Computed values

With DFT-r2SCAN, we obtain for a (001) film of TaSn (approx. thickness 11 Å, Pb instead of the outermost Sn) a density of states within about 0.2 eV of the Fermi energy of 0.438 states/eV per atom.
With DFT-HSE06, we obtain for the Yb5Si3 (10-11) surface (P63/mcm) (9.5 Å thick film) a density of states within about 0.2 eV of the Fermi energy of 0.354 states/eV per atom.
With DFT-r2SCAN, we obtain for the CrNiN2 (110) surface (I-42d) (9.1 Å thick film) (remark: doubtful) a density of states within about 0.2 eV of the Fermi energy of 0.267 states/eV per atom and a largest on-site spin moment of 1.488 μ_B.
With DFT-PBEsol, we obtain for a (10-10) film of FePt2 (approx. thickness 13 Å, Cr instead of the outermost Fe) a density of states within about 0.2 eV of the Fermi energy of 1.097 states/eV per atom, a spin polarisation near the Fermi level of 10.38 % and a largest on-site spin moment of 3.100 μ_B.
With PBEsol+SOC, we obtain for Gd2CCl (R-3m) a density of states within about 0.2 eV of the Fermi energy of 0.468 states/eV per atom, a largest on-site spin moment of 6.785 μ_B and a magnitude of the largest atomic orbital magnetic moment of 0.033 μ_B.
With DFT-HSE06, we obtain for the Ca3Cu2Al7 (100) surface (C2/m) (9.0 Å thick film) a density of states within about 0.2 eV of the Fermi energy of 0.347 states/eV per atom.
With DFT-PBEsol, we obtain for the Pd3AgZn (001) surface (C2/m) (21.1 Å thick film) a density of states within about 0.2 eV of the Fermi energy of 0.453 states/eV per atom.
Calculations on the (001) surface of YNi4Sn6 (I-42m) (13.9 Å film) with DFT-PBEsol yield a density of states within about 0.2 eV of the Fermi energy of 0.531 states/eV per atom.
Calculations on a (001) film of MoPt2 (about 12 Å thick, with Pd for the outermost Pt) with WC yield a density of states within about 0.2 eV of the Fermi energy of 0.939 states/eV per atom.
Calculations on the Mg4In4Sn (001) surface (I4/mmm) (6.6 Å thick film) with PBEsol+D3(BJ) (remark: doubtful) yield a density of states within about 0.2 eV of the Fermi energy of 0.522 states/eV per atom.
With DFT-r2SCAN, we obtain for Sr8Ca (I4/mmm) a density of states within about 0.2 eV of the Fermi energy of 1.238 states/eV per atom.
Calculations on ErPt (Pnma) with WC yield a density of states within about 0.2 eV of the Fermi energy of 8.594 states/eV per atom, a spin polarisation near the Fermi level of -95.56 % and a largest on-site spin moment of 2.527 μ_B. Experiment gives it an ordered moment of 8.1 μB (polycrystal, for Er, 4.2 K, neutron diffraction).